{"formula": "Hf5Pd3", "sg": "P4/mmm", "xc": "BEEF-vdW", "energy of formation [eV/atom]": -0.5}
{"formula": "rhombohedral H4SnNBr3", "sg": "#146", "xc": "HSE06", "energy of formation [eV/atom]": -0.7}
{"formula": "rhombohedral Mo3Si4C7", "sg": "#160", "xc": "SevenNet-l3i5 (machine-learned potential)", "energy of formation [eV/atom]": 0.1}
{"formula": "tetragonal CrPt5", "sg": "#123", "xc": "MACE-MPA-0 (machine-learned potential)", "energy of formation [eV/atom]": -0.1}
{"formula": "LaCrB4", "sg": "Cmmm", "xc": "r2SCAN", "energy of formation [eV/atom]": -0.4}
{"formula": "rhombohedral CrP2Se6", "sg": "#146", "xc": "TM", "remark": "doubtful: it includes the strain energy of another functional's geometry", "energy of formation [eV/atom]": -0.2}
{"formula": "In4PSb3", "sg": "R3m", "xc": "PBEsol", "energy of formation [eV/atom]": -0.1}
{"formula": "orthorhombic RuNb2Cr2N5", "sg": "#44", "xc": "MACE-MPA-0 (machine-learned potential)", "energy of formation [eV/atom]": -0.4}
{"formula": "NiHf", "sg": "P31m", "xc": "mBEEF", "energy of formation [eV/atom]": -0.5, "lab value": "NiHf (Cmcm): formation enthalpy -96.6 kJ/mol (298 K, direct synthesis calorimetry)"}
{"formula": "tetragonal NbTaGe", "sg": "#139", "xc": "LDA", "remark": "doubtful: it includes the strain energy of another functional's geometry", "energy of formation [eV/atom]": -0.3}
{"formula": "cubic Pd7Si", "sg": "#225", "xc": "r2SCAN", "energy of formation [eV/atom]": -0.2}
{"formula": "cubic ZrPd2Ga", "sg": "#225", "xc": "LDA", "remark": "doubtful: it includes the strain energy of another functional's geometry", "energy of formation [eV/atom]": -0.8}